First-principles data

* Ga7PSb6 in I-4m2: SevenNet-0 (machine-learned potential) elastic constant C44 20.15 GPa, Poisson's ratio (Hill average) 0.325, Vickers hardness (empirical estimate) 2.622 GPa, longitudinal speed of sound in a polycrystal 3.592 km/s, transverse speed of sound in a polycrystal 1.827 km/s, elastic Debye temperature 199.6 K
* ScVB4 in P6/mmm: HSE06 density of states within about 0.2 eV of the Fermi level 0.155 states/eV per atom
* ZnN6 in P21/c, +1.5% uniaxial strain along [010]: r2SCAN+D3(BJ) volume 13.5 Å³/atom
* LiTiRuAs in F-43m: optPBE-vdW elastic constant C44 88.94 GPa, Poisson's ratio (Hill average) 0.318, longitudinal speed of sound in a polycrystal 5.712 km/s, transverse speed of sound in a polycrystal 2.952 km/s, elastic Debye temperature 409.2 K
* LiZrIrPb in F-43m: WC mean electron effective mass 0.61 m_e
* ZnGaSnBi3 in C2: PBEsol density of states within about 0.4 eV of the Fermi level 0.189 states/eV per atom, highest zone-centre vibration of the computed cell 175.4 cm⁻¹
* TiZnNi6 in Cmmm, on the lattice of ZrTiNi6: PBEsol density of states within about 0.2 eV of the Fermi level 1.322 states/eV per atom, spin polarisation near the Fermi level -28.59 %, largest spin moment on one atom 0.204 μB
* BeZn3Se2STe in Cm: PBEsol hole mass (harmonic mean over directions) 0.318 m_e, shear modulus (Hill average) 32.42 GPa, Young's modulus (Hill average) 83.61 GPa, Poisson's ratio (Hill average) 0.290, longitudinal speed of sound in a polycrystal 4.645 km/s
* In2Al2P3As in Pmm2: PET-OMat-S+D3(BJ) (machine-learned potential) volume 23.4 Å³/atom
* CuSeO3 in P21/m: PBEsol net magnetic moment 0.09 μB/atom; vs experiment: CuSeO3 (Pnma): saturation moment per atom = 0.16 μB (powder, SQUID magnetometry in 1 T)
* Ta4CN3 in Cmm2: rev-vdW-DF2 (remark: doubtful: it includes the strain energy of another functional's geometry) formation energy -1.10 eV/atom
* La4Cu2LiZnSi4 in Imm2: r²SCAN calculated band gap 0.00 eV
* AgIn2AsS2 in I-4m2, at 1 GPa: PBE0 calculated band gap 1.48 eV
* Cs2Li2ThO4 in C2/m: HSE06 mean electron effective mass 0.58 m_e
* Pd2AuIn3 in P-3m1: r2SCAN+rVV10 density of states within about 0.2 eV of the Fermi level 0.262 states/eV per atom
* OsRuP4 in P2/m: r²SCAN (remark: without LO-TO splitting) highest zone-center phonon frequency 523 cm-1
* Li2CdGeBr6 in R3: r²SCAN hole mass (harmonic mean over directions) 1.765 m_e
* In2AlN3 in P-3m1, under biaxial strain of -2.4% in the (0001) plane: PBEsol volume 10.7 Å³/atom
* CdHgZn2Se4 in P3m1: HSE06 calculated band gap 1.06 eV
* ScZrNi4Ga2 in P-6m2: MACE-MPA-0 (machine-learned potential) elastic constant C44 54.87 GPa, Poisson's ratio (Hill average) 0.308, longitudinal speed of sound in a polycrystal 5.399 km/s, transverse speed of sound in a polycrystal 2.842 km/s, elastic Debye temperature 386.3 K
* AuAgIn4 in P4/mmm: HSEsol volume 23.0 Å³/atom
* In2SnPb in I-4m2, uniaxial strain ε = -1% along [010]: PBEsol+D3(BJ) density of states within about 0.2 eV of the Fermi level 0.540 states/eV per atom
* VMoP2 in Pmm2, (3+3) SL: r²SCAN volume 13.8 Å³/atom
* Hf2AlSi2 in Immm: r²SCAN density of states within about 0.2 eV of the Fermi level 0.388 states/eV per atom, Drude plasma energy (mean over directions) 4.444 eV, resistivity times mean free path, ρλ (mean over directions) 15.47 10⁻¹⁶ Ω m²
* Na3VS2Se2 in Fmm2: r2SCAN+rVV10 calculated band gap 0.96 eV
* hexagonal delafossite YCuO2, P = 2.5 GPa: SCAN+rVV10 volume 14.9 Å³/atom
* CaVZnF6 in P312, +1.2% biaxial strain in the (0001) plane: CAM-B3LYP largest spin moment on one atom 2.457 μB, energy relative to the unstrained cell 1.244 meV/atom, mean in-plane stress, positive in tension 1.249 GPa
* 4H-ZnS in P63mc, at 7.5 GPa: HSE06 (remark: doubtful: the cell may not be fully relaxed) lattice constant a 3.724 Å, lattice constant c 12.20 Å, density 4.417 g/cm³, mean distance to the nearest neighbour 2.282 Å, shortest distance from Zn to its first shell of neighbours 2.282 Å, longest distance from Zn to its first shell of neighbours 2.286 Å; vs experiment: ZnS (4H, P63mc) at ambient pressure: a = 3.814, c = 12.46 Å; ZnS (phase not stated) at ambient pressure: density = 4 g/cm³
* K2HfWO6 in Fm-3m: r²SCAN formation energy -2.79 eV/atom
* NaAgF2 in P21/m, uniaxial strain ε = +2% along [100]: LDA volume 12.5 Å³/atom
* Mg3S2Se in Immm: LDA volume 17.8 Å³/atom
* HgGeS in P3m1: BEEF-vdW (remark: without LO-TO splitting) highest zone-center phonon frequency 350 cm-1